Simulation summary

1. TaS (#166): PET-MAD-S 1.6 (machine-learned potential) lowest Γ-point phonon frequency excluding acoustic modes (imaginary reported as negative) -55.27 cm^-1
2. BaBi2Al2O7 (#155): TASK (remark: doubtful) m_h* (harmonic average over directions) 1.887 mₑ
3. Mg4Cd2TeSe5 (#1): PET-OMAD-S (machine-learned potential) bulk modulus K 46 GPa
4. Ti3Mo2 (#166), +2% biaxial strain in the (0001) plane: optB88-vdW volume per atom 16.5 A^3/atom
5. InGaSSe (#160), -2% biaxial strain in the (0001) plane: vdW-DF3-opt1 calculated band gap 0.80 eV
6. CdHg3Te4 (Amm2), +5.4% shear strain between [001] and [100]: Stillinger-Weber (force field) lowest Γ-point phonon frequency excluding acoustic modes (imaginary reported as negative) 39.41 cm^-1
7. BaAu2 (#191): LDA volume per atom 26.6 A^3/atom [observed: volume 27.44 Å³/atom (diffraction)]
8. PdAuAgIn (#119): PBEsol Debye temperature derived from elastic moduli 203.8 K
9. Ti5Nb (#189): PET-OMAD-S (machine-learned potential) volume per atom 16.9 A^3/atom
10. KGaTe2 (I4/mcm): vdW-DF (remark: doubtful: it includes the strain energy of another functional's geometry) ΔH_f -0.78 eV atom⁻¹
11. Cu2HgSnSSe3 (Cm): PBEsol volume per atom 23.3 A^3/atom
12. LiFeCl4 (#82): PBEsol m_e* 4.93 mₑ